Highest zone-center phonon (calculated without LO-TO splitting): theory against experiment

### zinc-blende CuCl
| source | value | notes |
|---|---|---|
| B3LYP | 124 cm⁻¹ | calculated |
| hybrid DFT (HSE06) | 146 cm⁻¹ | calculated |
| BEEF-vdW | 109 cm⁻¹ | calculated |
| DFT (PBE) | 133.2 cm⁻¹ | calculated |
| PBE+D3 | 161 cm⁻¹ | calculated |
| measured | 173 cm⁻¹ | single crystal, 80 K, Raman |
| measured | 166 cm⁻¹ | 4.2 K, inelastic neutron scattering |

### Nd2Sn2O7 (Fd-3m)
| source | value | notes |
|---|---|---|
| r2SCANh | 725 cm⁻¹ | calculated |
| DFT (r2SCAN) | 708 cm⁻¹ | calculated |
| measured | 720 cm⁻¹ | Raman |

### beta-TaON (P21/c)
| source | value | notes |
|---|---|---|
| DFT (PBE) | 808.5 cm⁻¹ | calculated |
| SevenNet-0 (machine-learned potential) | 729.6 cm⁻¹ | calculated |
| DFT (r2SCAN) | 845 cm⁻¹ | calculated |
| hybrid DFT (HSE06) | 857 cm⁻¹ | calculated |
| DFT (LDA) | 843.5 cm⁻¹ | calculated |
| measured | 835 cm⁻¹ | powder, Raman at ambient conditions |

### Na4HgP2 (R-3m)
| source | value | notes |
|---|---|---|
| DFT (r2SCAN) | 342.1 cm⁻¹ | calculated |
| r2SCAN+rVV10 | 345 cm⁻¹ | calculated |
| DFT (PBEsol) | 338.5 cm⁻¹ | calculated |
| measured | 350 cm⁻¹ | powder, far-infrared absorption |

### ilmenite-type TiSnO3
| source | value | notes |
|---|---|---|
| DFT (PBEsol) | 683.5 cm⁻¹ | calculated |
| DFT (r2SCAN) | 704.9 cm⁻¹ | calculated |
| r2SCAN+rVV10 | 708 cm⁻¹ | calculated |
| r2SCANh | 721 cm⁻¹ | calculated |
| measured | 706 cm⁻¹ | powder, 300 K, Raman |

### beta-Li3PO4 (Pmn21)
| source | value | notes |
|---|---|---|
| DFT (PBE) | 1006 cm⁻¹ | calculated |
| r2SCAN+rVV10 | 1056 cm⁻¹ | calculated |
| DFT (PBEsol) | 1025 cm⁻¹ | calculated |
| DFT (r2SCAN) | 1055 cm⁻¹ | calculated |
| measured | 1093 cm⁻¹ | powder, infrared absorption |

### hexagonal BN
| source | value | notes |
|---|---|---|
| r2SCAN+D4 | 1374 cm⁻¹ | calculated |
| rVV10 | 1321 cm⁻¹ | calculated |
| GFN1-xTB (tight binding) | 1255 cm⁻¹ | calculated |
| vdW-DF-cx | 1386 cm⁻¹ | calculated |
| DFT (LDA) | 1398 cm⁻¹ | calculated |
| measured | 1367 cm⁻¹ | hexagonal, AA' stacking, infrared spectroscopy |
| measured | 1365 cm⁻¹ | hexagonal layered (h-BN), powder, Raman spectroscopy |

### orthorhombic K3SbS4
| source | value | notes |
|---|---|---|
| DFT (r2SCAN) | 378 cm⁻¹ | calculated |
| PBE0 | 391 cm⁻¹ | calculated |
| DFT (PBEsol) | 369 cm⁻¹ | calculated |
| r2SCAN+rVV10 | 377 cm⁻¹ | calculated |
| DFT (PBE) | 362 cm⁻¹ | calculated |
| measured | 390 cm⁻¹ | powder, Raman |

### 2H-BaMnO3 (P63/mmc)
| source | value | notes |
|---|---|---|
| DFT (r2SCAN) | 682.9 cm⁻¹ | calculated |
| DFT (PBE) | 641.2 cm⁻¹ | calculated |
| PET-OMat-S (machine-learned potential) | 638.9 cm⁻¹ | calculated |
| DFT (LDA) | 698.6 cm⁻¹ | calculated |
| r2SCAN+U | 667 cm⁻¹ | calculated |
| measured | 653 cm⁻¹ | 295 K, far-infrared ellipsometry |
| measured | 663 cm⁻¹ | powder, 300 K, IR reflectivity |

### GdFeO3 (Pnma)
| source | value | notes |
|---|---|---|
| DFT (LDA) | 630 cm⁻¹ | calculated |
| vdW-DF3-opt2 | 559 cm⁻¹ | calculated |
| DFT (PBE) | 542 cm⁻¹ | calculated |
| PBE0 | 667 cm⁻¹ | calculated |
| hybrid DFT (HSE06) | 665 cm⁻¹ | calculated |
| measured | 640.5 cm⁻¹ | powder, 80 K, Raman |

### Tm2Mn2O7 (Fd-3m)
| source | value | notes |
|---|---|---|
| r2SCAN+U | 727 cm⁻¹ | calculated |
| measured | 597 cm⁻¹ | powder, Raman |

### spiroffite-type Co2Te3O8
| source | value | notes |
|---|---|---|
| r2SCAN+U | 748 cm⁻¹ | calculated |
| measured | 756 cm⁻¹ | powder, Raman in a diamond anvil cell |

### raspite-type PbWO4
| source | value | notes |
|---|---|---|
| DFT (r2SCAN) | 889 cm⁻¹ | calculated |
| measured | 870 cm⁻¹ | Raman spectroscopy |

### C12H30I4N2 (C2/m)
| source | value | notes |
|---|---|---|
| DFT (PBEsol) | 3081 cm⁻¹ | calculated |
| r2SCAN+D3(BJ)-ATM | 3172 cm⁻¹ | calculated |
| DFT (r2SCAN) | 3177 cm⁻¹ | calculated |
| measured | 3011 cm⁻¹ | ATR infrared |

### Fe2O3 (R-3c)
| source | value | notes |
|---|---|---|
| DFT (PBEsol) | 630.4 cm⁻¹ | calculated |
| PET-OMat-S (machine-learned potential) | 634.1 cm⁻¹ | calculated |
| measured | 614 cm⁻¹ | corundum-type alpha, powder, Raman |
| measured | 610 cm⁻¹ | corundum-type alpha, powder, Raman spectroscopy |

### α-KAlH4
| source | value | notes |
|---|---|---|
| DFT (r2SCAN) | 1845 cm⁻¹ | calculated |
| measured | 1779 cm⁻¹ | Raman |